Simulation summary

According to PET-OMat-S (machine-learned potential), monoclinic CoAsP (No. 4) has a cell volume per atom of 14.4 Å3/atom.
According to LDA, rhombohedral In7P2As5 (No. 160) has an E_form of -0.21 eV per atom.
At the SevenNet-0 (machine-learned potential) level, HfZrTi2O8 (Imm2) shows an E_form of -3.23 eV per atom.
According to PBE, rhombohedral antimony (+3.6% biaxial strain in the (0001) plane) has an ε⊥ (normal to the (0001) plane) of -3.619 %.
At the PBE level, tetragonal CoIrAl2 (No. 123) shows a ρ of 9.962 g/cm3, a mean nearest-neighbour distance of 2.523 angstrom, a lattice parameter a of 2.951 angstrom, a unit-cell edge length c of 5.839 angstrom and an average Ir-site bond length (8 nearest neighbors) of 2.598 angstrom.
According to PBE, rhombohedral Li2PTaO6 (No. 146) has a conduction-band effective mass of 1.20 m_e.
According to r2SCAN, monoclinic LaLuTaNbO8 (No. 3) (+1% biaxial strain in the (010) plane) has a cell volume per atom of 13.0 Å3/atom.
At the PBE level, Nb8C3N5 (Pmmm) (+1% biaxial strain in the (001) plane) shows a lattice parameter a of 3.166 angstrom, a lattice constant b of 4.470 angstrom, a unit-cell edge length c of 12.56 angstrom, a ρ of 7.934 g/cm3, a mean nearest-neighbour distance of 2.206 angstrom and a distance from niobium to the closest atom in its first coordination shell of 2.159 angstrom.
At the r2SCAN+rVV10 level, tetragonal ZnSe (zinc selenide) (No. 129) shows an E_form of -0.63 eV per atom. Experiment gives ZnSe (zincblende, F-43m) a formation enthalpy of -163.2 kJ/mol (300 K).
At the MS2 level, cubic SrHg (No. 221) shows a N(E) within ~0.2 eV of EF of 0.661 states/eV per atom and a mean carrier speed at the Fermi energy of 6.441 10⁵ m/s.
According to MACE-MPA-0 (machine-learned potential), orthorhombic Ti3SiO8 (No. 65) has a cell volume per atom of 9.9 Å3/atom.
According to PBEsol, cubic CoAl (cobalt aluminide) (No. 221) (on the lattice of CoSi) has a calculated Eg of 0.00 eV. In experiments on unstrained CoAl (Pm-3m), the band gap is 0 eV (metallic, no gap).
At the PBE level, La2RuAlO6 (I4/m) (+1.2% uniaxial strain along [001]) shows a lattice parameter a of 5.465 angstrom, a unit-cell edge length c of 7.976 angstrom, a ρ of 6.995 g/cm3, a mean nearest-neighbour distance of 2.043 angstrom, a distance from lanthanum to the closest atom in its first coordination shell of 2.503 angstrom and a first-shell La bond distance (max.) of 2.733 angstrom.
At the LDA level, trigonal ZrSe2 (zirconium diselenide) (No. 164) (+2% uniaxial strain along [1-100]) shows a calculated Eg of 0.00 eV. Experiment gives unstrained ZrSe2 (P-3m1) an optical gap of 1.2 eV (nominal composition, actually Se-deficient, optical measurements).
According to PBEsol, rhombohedral BiOF (bismuth oxyfluoride) (No. 166) (-1.2% biaxial strain in the (0001) plane) has an E_strain of 2.642 meV atom⁻¹ and an average in-plane stress (σxx + σyy)/2 (tensile > 0) of -2.046 GPa.
According to LDA, hexagonal LuIn2Bi2As (No. 187) (at 1 GPa) has a lattice parameter a of 4.655 angstrom, a unit-cell edge length c of 10.77 angstrom, a ρ of 7.374 g/cm3 and a mean nearest-neighbour distance of 2.717 angstrom.
At the SCAN level, hexagonal WSSe (No. 187) (-3% biaxial strain in the (0001) plane) shows a mh* (harmonic average over directions) of 0.631 m_e.
At the PBE level, monoclinic Ba2LaNbS6 (No. 12) (+0.8% biaxial strain in the (001) plane) shows a first-shell S bond distance (max.) of 2.467 angstrom and an ε⊥ (normal to the (001) plane) of -0.919 %.
At the revTPSS level, B2 SiRu (on the lattice of AlRu) (remark: doubtful) shows a N(E) within ~0.2 eV of EF of 0.126 states/eV per atom.
At the PET-OMAD-S+D3(BJ) (machine-learned potential) level, HfZrSn2S8 (Pm) (+2% biaxial strain in the (001) plane, other dimensions held) shows an E_strain of 6.598 meV atom⁻¹ and an average in-plane stress (σxx + σyy)/2 (tensile > 0) of 2.414 GPa.
At the r2SCAN level, B2 PdIn shows a N(E) within ~0.2 eV of EF of 0.318 states/eV per atom, a mean carrier speed at the Fermi energy of 11.41 10⁵ m/s and a melting point of 1159 K. In the lab, it shows a melting point of 1285 °C (CsCl type).
At the vdW-DF2 level, BaAlGa (P-6m2) shows a N(E) within ~0.2 eV of EF of 0.664 states/eV per atom, a mean carrier speed at the Fermi energy of 3.011 10⁵ m/s, a G_VRH of 22.35 GPa, a polycrystalline Young's modulus (Hill) of 54.18 GPa, a c11 of 67.89 GPa and a c12 of 18.03 GPa.
According to GFN1-xTB (tight binding), zinc-blende AlAs (F-43m) (-1.2% uniaxial strain along [001]) has a cell volume per atom of 21.7 Å3/atom. In experiments on unstrained AlAs (F-43m), the volume is 22.67 Å³/atom (diffraction).
At the rSCAN level, orthorhombic SnSiGe2 (No. 25) (remark: doubtful: it includes the strain energy of another functional's geometry) shows an E_form of 0.09 eV per atom.